Ti2F7 (I4/mmm); r2SCAN+U (remark: the magnetic order is undecided); maximum atomic magnetic moment μ_max: 0.35 μB; μ_0M_s: 0.10 T; Fermi-level spin polarization magnitude: 100 %; magnetic energy difference ΔE = E_other − E_FM (lowest-energy other order): 0.0 meV per magnetic atom
Mg2ZnP2 (P2_1/c); HSEsol; volume per atom: 18 Å3/atom
Ge2HS4Br (P1); r2SCAN+D4; magnetic moment per atom: 0.0 μB/atom
LiTl2GaF6 (Fm-3m); DFT-PBE; volume per atom: 15 Å3/atom
NiCoOF3 (Pmn2_1); r2SCAN+U; E_hull (compound itself excluded from the hull): 42 meV per atom
MoTcO5 (P4/n); r2SCAN+U; maximum atomic magnetic moment μ_max: 1.21 μB; μ_0M_s: 0.00 T; Fermi-level spin polarization magnitude: 0.0 %; magnetic energy difference ΔE = E_other − E_FM (lowest-energy other order): -162 meV per magnetic atom
NbOsSi (Pnma); DFT-PBE; theoretical VBM–CBM gap: 0.0 eV
Ta4PbAs3 (Pmm2); DFT-r2SCAN; magnetic moment per atom: 0.0 μB/atom
Cs2TaI7 (Fm-3m); r2SCAN+rVV10; volume per atom: 51 Å3/atom
Fe4MoO8 (P6_3mc); r2SCAN+U; E_f: -1.7 eV atom⁻¹
Sr2MgTeO6 (C2/m); DFT-r2SCAN; E_f: -2.5 eV atom⁻¹
BaCu(SeO3)2 (C2/c); DFT-r2SCAN; volume per atom: 17 Å3/atom [measured: volume 16.47 Å³/atom (diffraction)]
Y(CO3)(OH)·H2O (Cmc21); DFT-HSE06; theoretical VBM–CBM gap: 7.0 eV
MgBr2 (P-3m1); DFT-PBE; magnetic moment per atom: 0.0 μB/atom
Na3BO3 (Cmcm); DFT-PBE; volume per atom: 12 Å3/atom [measured: Na3BO3 (P21/c): volume 12.18 Å³/atom (diffraction)]
FeCr2S4 (C2/m); DFT-PBE; density: 4.60 g cm⁻³; E_hull (compound itself excluded from the hull): 45 meV per atom; E_coh: 4.25 eV atom⁻¹; DOS(E_F): 0.31 per eV per atom [measured: density 4.19 g/cm³ (Cr3S4 type)]
monoclinic AlNbO4; DFT-PBE; density: 4.22 g cm⁻³; E_hull (compound itself excluded from the hull): -29 meV per atom; E_coh: 6.65 eV atom⁻¹
Mn4NiIr3 (P4/mmm); DFT-r2SCAN; magnetic moment per atom: 0.0 μB/atom
WNiP2 (P6_3/mmc); DFT-r2SCAN; magnetic moment per atom: 0.0 μB/atom
NaCa2Si3O8(OH) (P-1); DFT-r2SCAN; E_f: -2.9 eV atom⁻¹
NaMgAs (P4/nmm); DFT-r2SCAN; density: 2.96 g cm⁻³; E_hull (compound itself excluded from the hull): -96 meV per atom; E_coh: 2.68 eV atom⁻¹
Mn2WO6 (P312); r2SCAN+rVV10; maximum atomic magnetic moment μ_max: 4.05 μB; μ_0M_s: 0.24 T; magnetic energy difference ΔE = E_other − E_FM (lowest-energy other order): -61 meV per magnetic atom
Ni3V2O8 (R-3m); r2SCAN+U; magnetic moment per atom: 0.2 μB/atom
Fe2ZrAl (Fm-3m), double counting: fixed, kelvin: 600; PBEsol+DMFT at 600 K with a fixed double counting, paramagnetic; theoretical paramagnetic-phase band gap from dynamical mean-field theory: 0.0 eV; ratio of the DMFT effective mass to the band mass: 1.6; DMFT electronic specific heat coefficient per formula unit: 27.9 mJ/(mol K²); max. long-lived local moment m_z (DMFT, PM phase): 0.5 μB; maximum root-mean-square z component of the instantaneous local moment in DMFT: 1.77 μB
YAgTe2 (P-3m1); DFT-HSE06; theoretical VBM–CBM gap: 1.1 eV
Y3FeO6 (Cmc2_1); DFT-r2SCAN; E_f: -3.3 eV atom⁻¹
Li3Fe2Cr2O8 (C2/m); r2SCAN+U; volume per atom: 10 Å3/atom
perovskite CeFeO3; r2SCAN+U; maximum atomic magnetic moment μ_max: 3.57 μB; μ_0M_s: 0.00 T; magnetic energy difference ΔE = E_other − E_FM (lowest-energy other order): -50 meV per magnetic atom
LiLuGeO4 (I212121); a learned potential, which relaxed it where DFT didn't; volume V from ML-potential-only geometry optimization: 11.13 Å3/atom; formation energy (MLIP relaxation, no DFT): -2.802 eV atom⁻¹; energy above the hull after geometry optimization with a machine-learning force field alone: 73 meV per atom
Pt3Cu6Zn9P2 (Amm2); DFT-r2SCAN; G-modulus: 30 GPa; Young's modulus: 84 GPa
NaSbSe2 (R-3m); DFT-r2SCAN; E_hull (compound itself excluded from the hull): 33 meV per atom
BaAgZnSb2 (P4/nmm); DFT-r2SCAN; volume per atom: 28 Å3/atom